Simulation summary

formula, symmetry, system, theory, remark, result, observed
cubic rubidium calcium fluoride, -, -, optB86b-vdW, -, compression modulus 53 GPa, "bulk modulus = 50 GPa (295 K, high-pressure neutron powder diffraction)"
Heusler GaVCo2, -, -, BLYP, -, unit cell dimension a 5.841 Å, a = 5.779 Å
zinc-blende InAs, F-43m, -, HSE06+D3, -, calculated direct gap E_g^dir 0.59 eV, band gap = 0.36 eV
In5RhCe, "P4/mmm, #123", -, revPBE+D3, -, enthalpy of formation -0.4 eV per atom, -
Cr23C6, "Fm-3m, #225", -, r²SCAN, -, cohesive energy 4.25 eV per atom, "cohesive energy = 5.02 eV per atom (cubic, atomization energy from thermochemical data at 298 K)"
2H-MoSe2, P63/mmc, -, AM05, it relaxed far from the starting structure, calculated band gap 1.6 eV, "band gap = 1.1 eV (2H, indirect, bulk)"
cesium manganese bromide, "P63/mmc, #194", -, vdW-DF2, -, calculated band gap 2.0 eV, -
beta-iron monoboride, -, -, r²SCAN, -, spin magnetic moment μ_S on the iron atom 2.20 Bohr magnetons, "ordered moment = 1.1 μB (for Fe, 4 K, magnetisation)"
β-beryllium iodide, -, -, "HSE06, corrected for spin-orbit coupling", it relaxed far from the starting structure, calculated direct gap E_g^dir 4.91 eV, -
double perovskite barium magnesium tungstate, "Fm-3m, #225", -, BEEF-vdW, -, average volume per atom 14 Å^3/atom, volume = 13.32 Å³/atom (diffraction)
1:2 ordered perovskite barium magnesium tantalate, -, -, SCAN, -, unit cell dimension a 5.766 Å; lattice constant c 7.083 Å, "a = 5.774, c = 7.094 Å (diffraction)"
mercury chromium sulfide, "Fd-3m, #227", -, OFR2, without LO-TO splitting, highest Γ-point phonon frequency 385 1/cm, -
β-iron selenide, "P4/nmm, #129", -, r2SCAN+D3, in its own antiferromagnetic order, magnetic moment 0.0 μB/atom, -
D019 lanthanum trialuminide, -, -, "PET-OMat (a learned potential that was trained on PBE), at its own relaxed structure and not DFT's", -, enthalpy of formation -0.5 eV per atom, "formation enthalpy = -176 kJ/mol (powder, direct calorimetry)"
alpha-ThSi2-type lanthanum disilicide, -, -, PBEsol, -, average volume per atom 21 Å^3/atom, -
nickel tantalate, "P42/mnm, #136", cell and ions relaxed in r2SCAN+U, r2SCAN+U with independent particles and HSE06's gap, -, ion-clamped dielectric constant 4.78, -